First-principles data

formula  symmetry  system  measured  theory  remark  result
AlAu  P2_13  -  -  HISS  -  average volume per atom 16.4 Å³ per atom
BiIn4  P-3m1  -1.6% axial strain in the [1-100] direction  -  r²SCAN  without LO-TO splitting  highest phonon wavenumber at q = 0 (without LO–TO splitting) 111 cm^-1
barium hexafluorostannate (BaSnF6)  Fm-3m  -1.6% biaxial strain parallel to (001)  -  PBEsol+D3  -  average volume per atom 22.9 Å³ per atom
strontium orthoplumbate (Sr2PbO4)  P2_1/m  -  -  HSE  -  effective mass of electrons 0.52 m₀
AlZnMg  Cmcm  -  -  r²SCAN  -  room-temperature resistivity 9.1 micro-ohm cm
InAgC4N4  P-43m  pressure: 1.5 GPa  -  r²SCAN  -  lowest optical phonon frequency at Γ (imaginary shown as negative) -51.69 cm^-1; average electronic part of the relative permittivity 2.249; zero-frequency electronic refractive index (directional average) 1.500; birefringence Δn (ne − no) 0.000
Zn2AuSrGe  I4mm  using the CaAuZn2Ge cell parameters  -  r²SCAN  -  calculated band gap 0.00 eV
Tl2MgCaCl6  R-3  -  -  r2SCAN+rVV10+SOC  -  E_form -1.97 eV per atom
Pt3Si2  R-3m  -  -  r2SCAN+rVV10  -  electronic DOS in a window of about ±0.2 eV centered on the Fermi energy 0.498 states/eV per atom
InCr2B  P6_3/mmc  using the Cr2AlB cell parameters  -  r²SCAN  without LO-TO splitting  highest phonon wavenumber at q = 0 (without LO–TO splitting) 778 cm^-1
SrMgZn  P4/nmm  -  -  PET-OMat-S (machine-learned potential)  without LO-TO splitting  highest phonon wavenumber at q = 0 (without LO–TO splitting) 215 cm^-1
lithium triniobate (LiNb3O8)  C2/c  -  -  r²SCAN  without LO-TO splitting  highest phonon wavenumber at q = 0 (without LO–TO splitting) 891 cm^-1
NiRhYB2C  I-4m2  -  -  r²SCAN  -  out-of-plane (c-axis) ρλ product 19.02 10⁻¹⁶ Ω m²
ScBa2O3Cl  P4/nmm  -  -  r2SCAN+D3(BJ)-ATM  -  E_form -3.37 eV per atom
ZnCd2MgSe4  Amm2  -  -  GGA-PBEsol  -  effective mass of electrons 0.09 m₀
aluminum nitride (AlN)  Fm-3m  +1.2% biaxial strain parallel to (001)  AlN (F-43m): highest zone-centre phonon 646 cm⁻¹ (film, infrared spectroscopic ellipsometry)  r²SCAN  without LO-TO splitting  highest phonon wavenumber at q = 0 (without LO–TO splitting) 519 cm^-1